Simulation summary

We ran PBE on MnFeCo2 (space group P2/m) (+3% uniaxial strain along [100]) and found that its cell length a is 2.550 Å, its b-axis length is 3.985 Å, its c lattice constant is 4.686 Å, its D_calc is 8.090 g cm⁻³, its average nearest-neighbor distance is 2.444 Å and its min. Fe–1NN distance is 2.437 Å.

When ZrGeSi4N8 (space group Pm) is calculated with PBEsol, the cell length a is 7.859 Å, the b-axis length is 3.010 Å, the c lattice constant is 7.887 Å, the D_calc is 3.909 g cm⁻³, the average nearest-neighbor distance is 1.762 Å and the interaxial angle β in the conventional cell is 117.9 deg.

When Cd3Zn3S5Se (space group P3m1) is calculated with r²SCAN, the cell length a is 4.003 Å, the c lattice constant is 19.85 Å, the D_calc is 4.657 g cm⁻³ and the average nearest-neighbor distance is 2.428 Å.

When cubic KBH4 (space group F-43m) is calculated with PBE, the cell length a is 6.708 Å, the D_calc is 1.187 g cm⁻³, the average nearest-neighbor distance is 1.496 Å, the min. B–1NN distance is 1.230 Å and the longest center-to-vertex distance in the B coordination polyhedron is 1.230 Å. In experiments on it, a = 6.729 Å (cubic) and the density is 1.178 g/cm³ (cubic).

When PbHgCaSe3 (space group P-6) is calculated with PBE, the cell length a is 7.494 Å, the c lattice constant is 4.519 Å, the D_calc is 5.174 g cm⁻³ and the average nearest-neighbor distance is 2.893 Å.

We ran LDA on SnSiGe2 (space group P3m1) (-3% uniaxial strain parallel to [11-20]) and found that its cell length a is 4.080 Å, its c lattice constant is 6.768 Å, its D_calc is 5.073 g cm⁻³, its average nearest-neighbor distance is 2.441 Å, its min. Si–1NN distance is 2.394 Å and its longest center-to-vertex distance in the Si coordination polyhedron is 2.528 Å.

We ran PBEsol on Al3P2As (space group P3m1) ((0001)-plane biaxial strain: -2.4%) and found that its cell length a is 3.823 Å, its c lattice constant is 9.728 Å, its D_calc is 2.937 g cm⁻³, its average nearest-neighbor distance is 2.361 Å, its min. As–1NN distance is 2.394 Å and its longest center-to-vertex distance in the As coordination polyhedron is 2.447 Å.

We ran rev-vdW-DF2 on a freestanding sheet of SnGeSeTe and found that its cell length a is 4.201 Å, its b-axis length is 4.589 Å, its average nearest-neighbor distance is 2.728 Å and its thickness t measured between outermost atomic centres is 8.734 Å.

When Hf2WMoN4 (space group C2/m) (at 1.5 GPa) is calculated with r²SCAN, the cell length a is 12.65 Å, the b-axis length is 2.936 Å, the c lattice constant is 5.088 Å, the D_calc is 13.29 g cm⁻³, the average nearest-neighbor distance is 2.214 Å and the min. Hf–1NN distance is 2.240 Å.

When BiNi2Er5 (space group I4/mcm) is calculated with PBE, the cell length a is 7.602 Å and the c lattice constant is 13.47 Å.

We ran PBEsol on Mo (pressurized to 6 GPa) and found that its cell length a is 3.110 Å, its D_calc is 10.59 g cm⁻³, its average nearest-neighbor distance is 2.694 Å, its min. Mo–1NN distance is 2.694 Å, its longest center-to-vertex distance in the Mo coordination polyhedron is 2.694 Å and its volume strain εV is -2.025 %. In experiments on Mo (body-centred cubic, Im-3m) at ambient pressure, a = 3.147 Å. In experiments on Mo (cubic, Im-3m) at ambient pressure, the density is 10.2 g/cm³.

When ZnCdMgS3 (space group P3m1) is calculated with PBEsol, the cell length a is 3.678 Å, the c lattice constant is 9.039 Å, the D_calc is 4.678 g cm⁻³ and the average nearest-neighbor distance is 2.576 Å.